DFT results

* GeO₂ in Fddd, orthorhombic: rigid-ion Morse (force field) atomic volume 10.2 Å³ per atom [measured: GeO2 (P42/mnm): volume = 9.26 Å³/atom (diffraction)]
* rock-salt ZrN in Fm3̄m, cubic, +3% (111) biaxial strain: DFT-LDA atomic volume 12.0 Å³ per atom [measured: unstrained ZrN (Fm-3m): volume = 11.99 Å³/atom (diffraction)]
* InAl₂PAs₂ in Imm2, orthorhombic: GFN1-xTB (tight binding) atomic volume 22.8 Å³ per atom
* Ag₂PbBr₄ in C2/m, monoclinic: GFN1-xTB (tight binding) atomic volume 30.2 Å³ per atom
* CuBC₄N₄ in P4̄3m, cubic, uniaxial strain ∥ [001]: -4.5%: MACE-MPA-0 (machine-learned potential) atomic volume 15.4 Å³ per atom
* RaSrPd2O6 in P3m1: r²SCAN+D3(BJ) atomic volume 14.8 Å³ per atom
* Al₂GeTe in I4̄2d, tetragonal: r2SCAN meta-GGA atomic volume 26.8 Å³ per atom
* AuBiS₂ in R3̄m, rhombohedral: WC atomic volume 28.2 Å³ per atom
* Hf₂TiSiO₈ in I4̄m2, tetragonal, at 9 GPa: r2SCAN meta-GGA atomic volume 11.0 Å³ per atom
* Pb3CGe2 in I-4m2: MACE-MPA-0 (machine-learned potential) atomic volume 26.9 Å³ per atom
* AuTeH in P1̄, triclinic: r²SCAN+D3(BJ) atomic volume 24.0 Å³ per atom
* omega-Nb, uniaxial strain ∥ [11̄00]: +3%: r2SCAN meta-GGA atomic volume 18.6 Å³ per atom [measured: unstrained Nb (Im-3m): volume = 18.56 Å³/atom (diffraction)]
* La₂Fe₂Al₂C in C2/m, monoclinic, -0.8% (001) biaxial strain: SevenNet-l3i5 (machine-learned potential) atomic volume 18.4 Å³ per atom
* perovskite GdScO₃, uniaxial strain ∥ [100]: +3%: rigid-ion Morse (force field) atomic volume 12.9 Å³ per atom [measured: unstrained GdScO3 (Pnma): volume = 12.47 Å³/atom (diffraction)]
* CuAg in Pmmn: DFT (PBEsol) atomic volume 14.2 Å³ per atom
* K₂ThSb₂ in P3̄m1, trigonal: r2SCAN meta-GGA atomic volume 38.0 Å³ per atom
* TiWPtAl₃ in Amm2, orthorhombic, uniaxial strain ∥ [010]: -2%: HISS atomic volume 14.8 Å³ per atom
* Cs₂PtS₂ in Immm, orthorhombic: DFT (PBEsol) atomic volume 27.9 Å³ per atom
* BaPb₂F₆ in Immm, orthorhombic: r2SCAN meta-GGA atomic volume 18.1 Å³ per atom
* Mg₃Sb₂O₈ in R3̄m, rhombohedral: r²SCAN+D3(BJ) atomic volume 11.8 Å³ per atom
* HgGa₂Se₄ in P4̄2m, tetragonal: B1WC atomic volume 25.2 Å³ per atom
* ordered Cd₀.₅Hg₀.₅Te in P4̄m2, tetragonal, 3:3 superlattice: Stillinger-Weber (force field) atomic volume 33.8 Å³ per atom
* TiNi₂Pt₂ in C2/m, monoclinic: EAM (force field) atomic volume 13.5 Å³ per atom
* ordered Ga₀.₇₅Al₀.₂₅N in P4̄3m, cubic, +1.6% (001) biaxial strain: r2SCAN meta-GGA atomic volume 11.3 Å³ per atom
* Rb3TeF in Pm-3m: DFT-LDA atomic volume 30.7 Å³ per atom
* InGaAlBSb4 in P222: r2SCAN meta-GGA atomic volume 27.5 Å³ per atom
* YCuNiP₂ in I4̄m2, tetragonal: PET-OMat-S (machine-learned potential) atomic volume 14.6 Å³ per atom
* Mg₃AuAg₂ in P4/mmm, tetragonal: EAM (force field) atomic volume 19.5 Å³ per atom
* AuCd2Ga in R3m: MS-PBEl atomic volume 21.6 Å³ per atom
* TlInSe2 in R3m: DFT (PBEsol) atomic volume 26.2 Å³ per atom [measured: TlInSe2 (I4/mcm): volume = 27.90 Å³/atom (diffraction)]
* LuIn2Te2S2 in Cm: r²SCAN+SOC atomic volume 28.1 Å³ per atom
* CuZrSe₂ in P3̄m1, trigonal: DFT (PBEsol) atomic volume 18.4 Å³ per atom